Simulation summary

We ran HSE06 on CsWBr6 [R-3m] (+3% biaxial strain in the (0001) plane) and found that its calculated band gap is 0.00 eV.
We ran HSE06 on Fe₂CaSi₂ [I4/mmm, #139] (+2% uniaxial strain along [100]) and found that its calculated band gap is 0.00 eV.
We ran HSE06 on Ba [Im-3m] (+3% biaxial strain in the (001) plane) and found that its calculated band gap is 0.00 eV. Experimentally, unstrained Ba (Im-3m) has a band gap of 0 eV (a metal, no gap).
We ran DD-r²SCANH on KAlO2 [P-3m1] and found that its calculated band gap is 8.01 eV.
We ran GW (G0W0 from r²SCAN) on Ga₂Al₃N₄P [Imm2, #44] and found that its calculated band gap is 1.23 eV.
We ran HSE06 on SnZrTiHf [P4mm, #99] and found that its calculated band gap is 0.00 eV.
We ran GGA-PBEsol on InScN₂ [I4₁/amd, #141] (+1.5% biaxial strain in the (001) plane, other dimensions held) and found that its calculated band gap is 1.50 eV.
When InLiRbCsH₆ [P3m1, #156] (+1.6% biaxial strain in the (0001) plane, other dimensions held) is calculated with GLLB-SC, the calculated band gap is 3.96 eV.
When MgSiO₃ post-perovskite (+2% uniaxial strain along [010], other dimensions held) is calculated with HSE06, the calculated band gap is 6.75 eV. Measurements on unstrained MgSiO3 (enstatite, Pbca) find a band gap of 8.8 eV (300 K, normal-incidence specular reflectance).
When SnLiN [P6₃mc, #186] is calculated with GGA-PBEsol, the calculated band gap is 0.91 eV.
We ran LDA+SOC on IrKTe₂ [P3̄m1, #164] and found that its calculated band gap is 0.59 eV.
When Zn5Se4Te [R3m] is calculated with HSE06, the calculated band gap is 1.41 eV.
We ran LDA on ZnMgTe₂ [R3m, #160] (+0.75% biaxial strain in the (0001) plane) and found that its calculated band gap is 1.09 eV.
When B3 MgSe (+2.4% biaxial strain in the (001) plane) is calculated with HSE12, the calculated band gap is 3.78 eV. As measured, unstrained MgSe (zinc blende, F-43m) has a band gap of 4.05 eV (300 K).
When BaAsH [R3m, #160] is calculated with r²SCAN-L, the calculated band gap is 0.86 eV.
We ran r²SCAN on Ag₂Al [I4/mmm, #139] and found that its calculated band gap is 0.00 eV.
When TaRhCo [P63/mmc] (+1.5% biaxial strain in the (0001) plane) is calculated with HSE06, the calculated band gap is 0.00 eV.
When AlAsS₃Se [P1, #1] is calculated with r²SCAN, the calculated band gap is 1.64 eV.
We ran HSE06 on CaSrTe₂ [R3m, #160] and found that its calculated band gap is 2.53 eV.
We ran HSE06 on Pt₃Al [Pm3̄m, #221] and found that its calculated band gap is 0.00 eV.
We ran GGA-PBEsol on Ti₂Zr₃NbN₆ [P3̄m1, #164] and found that its calculated band gap is 0.00 eV.
We ran HSE06 on AlInSc₂N₄ [P2/m, #10] and found that its calculated band gap is 2.60 eV.
We ran LDA on Sn₄CuPd₂ [R3̄m, #166] (+1.6% biaxial strain in the (10-10) plane) and found that its calculated band gap is 0.00 eV.
We ran DD-r²SCANH on SnMgLi₂Se₄ [I4̄, #82] and found that its calculated band gap is 3.49 eV. When SnMgLi2Se4 (orthorhombic diamond-like, Pmn21) is measured, the band gap is 2.62 eV (powder, 300 K, UV-vis-NIR diffuse reflectance).